Calculated properties

| Crystal | Symmetry | System | measured | Method | Remark | Result |
|---|---|---|---|---|---|---|
| rhombohedral FrBiBr$_6$ | #148 | - | - | PET-MAD-S 1.6 (machine-learned potential) | - | energy of formation -0.95 eV per atom |
| ZrSi4C5 | P3m1 | - | - | GFN1-xTB (tight binding) | - | mean electron mass 5.02 electron masses |
| monoclinic GaBAl$_4$N$_6$ | #8 | - | - | DFT-r2SCAN | - | calculated band gap 3.61 eV |
| trigonal Ba$_2$CN$_2$F$_2$ | #164 | - | - | revTPSS | - | energy of formation -2.15 eV per atom |
| hexagonal LaCuSb | #186 | lattice parameters set to LaPtSb values | - | DFT-PBEsol | - | resistivity times mean free path, ρλ (along c) 13.10 10⁻¹⁶ Ω m² |
| trigonal AlSbSiSe | #156 | - | - | r²SCAN+D3(BJ) | - | volume 27.0 Å³ per atom |
| tetragonal MgBeSi$_2$As$_4$ | #82 | - | - | DFT-r2SCAN | - | volume 21.2 Å³ per atom |
| rhombohedral Mg$_4$ZnO$_5$ | #166 | - | - | DFT (LDA) | - | calculated smallest direct gap 3.339 eV |
| Tl2SeSO5 | P1, no. 1 | - | - | evGW0@r²SCAN | - | calculated smallest direct gap 5.521 eV |
| In2ZrCl6 | P-3m1 | - | - | DFT-r2SCAN | - | energy of formation -1.64 eV per atom |
| tetragonal CuAu$_2$Zn | #123 | - | - | WC | doubtful: it relaxed to a cell whose proportions differ from the given one's by over 8% | density of states within about 0.2 eV of the Fermi level 0.272 states/eV per atom; mean Fermi velocity 10.61 10⁵ m/s |
| orthorhombic Lu$_3$GaInN$_5$ | #44 | - | - | HSEsol+SOC | - | calculated smallest direct gap 1.669 eV |
| tetragonal Sc$_3$Pt$_2$Ga | #123 | - | - | DFT-PBEsol | - | density of states within about 0.2 eV of the Fermi level 0.528 states/eV per atom; shear modulus (Hill average) 47.75 GPa; Young's modulus (Hill average) 126.8 GPa; elastic constant C11 171.1 GPa; elastic constant C12 119.1 GPa; elastic constant C13 93.92 GPa |
| Cs4AuCuAs2 | C2/m | +0.75% uniaxial strain along [100] | - | HISS | - | calculated smallest direct gap 1.820 eV |
| orthorhombic MnFe$_2$Si$_3$ | #65 | - | - | HSE03 | - | density of states within about 0.2 eV of the Fermi level 0.382 states/eV per atom; spin polarisation near the Fermi level 5.56 %; largest spin moment on one atom 3.120 μB |
| monoclinic Rb$_2$TiF$_4$Cl$_2$ | #12 | - | - | DD-RSH-CAM | - | calculated smallest direct gap 7.850 eV |
| rhombohedral InAlP$_2$ | #160 | - | - | DFT-r2SCAN | - | static permittivity 10.8 |
| tetragonal Zr$_4$NiCo | #97 | - | - | DFT-r2SCAN | - | energy of formation -0.24 eV per atom |
| BiInSb2Se6 | Imm2 | - | - | WC | doubtful | density of states within about 0.2 eV of the Fermi level 0.415 states/eV per atom |
| cubic Hf$_4$N | #221 | uniaxially strained by -1.5% along [001] | - | DFT-r2SCAN | - | density of states within about 0.2 eV of the Fermi level 0.844 states/eV per atom; energy relative to the unstrained cell 2.300 meV/atom; uniaxial stress, positive in tension -2.669 GPa |
| Ga2AsSb | Cm | -3% uniaxial strain along [100] | - | PET-OMat-S (machine-learned potential) | - | energy relative to the unstrained cell 7.535 meV/atom; uniaxial stress, positive in tension -2.993 GPa |
| orthorhombic BaZnO$_2$ | #63 | biaxially strained by +1% in the (010) plane | - | DFT-r2SCAN | - | lattice constant a 3.513 Å; lattice constant b 11.90 Å; lattice constant c 6.005 Å; density 6.212 g/cm³; mean distance to the nearest neighbour 2.179 Å; shortest distance from Zn to its first shell of neighbours 1.971 Å |
| Cs4Cd2Se3S | Cm | - | - | MACE-MPA-0 (machine-learned potential) | - | energy of formation -1.02 eV per atom |
| hexagonal Mg$_4$Cu$_2$SnGe | #187 | - | - | DFT-PBEsol | - | volume 18.4 Å³ per atom |
| Ni2AuSn2 | P3m1 | at 3 GPa | - | MACE-MPA-0 (machine-learned potential) | without LO-TO splitting | top optical phonon 228 cm⁻¹ |
| tetragonal HgCdC$_4$N$_4$S$_4$ | #82 | uniaxially strained by -3% along [100] | unstrained HgCdC4N4S4 (I-4): band gap 3.27 eV | DFT-r2SCAN | - | calculated smallest direct gap 2.928 eV |
| monoclinic Ag$_2$Al$_2$Se$_3$S | #5 | - | - | rMS-RPBEl | - | mean electron mass 0.17 electron masses |
| rhombohedral CaLaPTe | #160 | - | - | DFT-r2SCAN | - | bulk modulus 54 GPa |
| NaLiBe2P2 | P-3m1 | - | - | DFT-r2SCAN | - | lowest optical phonon at the zone centre (negative if imaginary) 110.3 cm⁻¹; mean electronic relative permittivity 7.331; long-wavelength refractive index (mean over directions) 2.708 |
| VTi2SiC4 | P3m1 | - | - | OFR2 | - | energy of formation -0.19 eV per atom |
| hexagonal NbAuAl | #194 | - | - | OFR2 | - | volume 16.4 Å³ per atom |
| monoclinic K$_2$CdThTe$_3$S | #6 | - | - | DFT-HSE06 | - | hole mass (harmonic mean over directions) 0.631 m_e |